First-principles data

Crystal  Symmetry  Case  Functional  Mean atomic volume [A^3/atom]  experiment
Si2GeSn  P-4m2, no. 115  +1.6% uniaxial strain along [110]  PBE  25.0  -
Sn5S2Se3  C2/m  -  LAK  29.2  -
Cu2InGaO4  P-3m1  -1% uniaxial strain along [0001]  PBEsol  12.3  -
RhMn3O6  P21/c  -  PBE+U  10.8  -
Lu2O3  R-3  -  CHGNet 0.3.0 (machine-learned potential)  14.4  Lu2O3 (I213): volume 13.94 Å³/atom (diffraction)
AlGa7N8  Cm, no. 8  -  GFN1-xTB (tight binding)  12.9  -
Li2MnFeF7  Imm2  -  PBE+U  13.2  -
In2Sc3N5  Immm, no. 71  -  LDA  11.4  -
AlGaIn2O6  P-6m2, no. 187  -1.6% uniaxial strain along [0001]  PBE  11.6  -
Au2Na4CS  Amm2, no. 38  -  PBEsol  19.3  -
niobium arsenide (NbAs)  I41md, no. 109  -  LDA  16.9  volume 17.39 Å³/atom (diffraction)
ZrTiSi4  Amm2  +2.4% biaxial strain in the (001) plane  PBEsol  15.6  -
InCa2  Pnma, no. 62  +2% biaxial strain in the (001) plane  PBEsol  31.7  unstrained InCa2 (Pnma): volume 32.53 Å³/atom (diffraction)
Pt4V2Ti2B7  I4/mmm, no. 139  -  PBE  11.1  -
Cu2MgSiO4  P-3m1, no. 164  -  PBE  11.0  -
HfCdP2  R3m, no. 160  at 1 GPa  PBE  25.4  -
Nb3VO8  P2/m  -3% biaxial strain in the (001) plane  PBE  11.3  -
GaInPAs  R3m, no. 160  +1.2% biaxial strain in the (0001) plane  PET-MAD-S 1.6 (machine-learned potential)  24.7  -
RuWTa2  P4/mmm, no. 123  -1.5% uniaxial strain along [110]  PBEsol  15.9  -
GaIn6As7  R3m, no. 160  -0.5% biaxial strain in the (0001) plane  PBE  28.6  -
PbSnO3  P4mm  -  PET-MAD-S 1.6 (machine-learned potential)  13.8  PbSnO3 (Fd-3m): volume 15.39 Å³/atom (diffraction)
half-Heusler TiPtGe  F-43m  -  PBEsol  17.3  -
NiPdPt2Co2  C2/m, no. 12  +0.5% biaxial strain in the (001) plane  PBE  13.4  -
Ge3Si  P63mc, no. 186  -  GFN1-xTB (tight binding)  23.7  -
HfZr2TiN4  Pmm2  +1.5% biaxial strain in the (001) plane  MACE-MPA-0 (machine-learned potential)  11.7  -
GaIn2Se2S  Cm, no. 8  -  PET-OMat-S+D3(BJ) (machine-learned potential)  26.8  -
AlB3N4  Pmm2, no. 25  -  rev-vdW-DF2  10.0  -
FeMnGe  P63/mmc, no. 194  -0.5% biaxial strain in the (0001) plane  CHGNet 0.3.0 (machine-learned potential)  12.4  -
NbYMg2O6  Cc, no. 9  -  MACE-MPA-0 (machine-learned potential)  13.6  -
W3Ta2N5  P-6m2, no. 187  +0.8% biaxial strain in the (0001) plane  PET-OMAD-S (machine-learned potential)  10.4  -
ZnPbS2  R-3m, no. 166  -  AM05  20.4  -
LuScSi2O7  C2  -1.6% biaxial strain in the (010) plane  MACE-MPA-0 (machine-learned potential)  12.1  -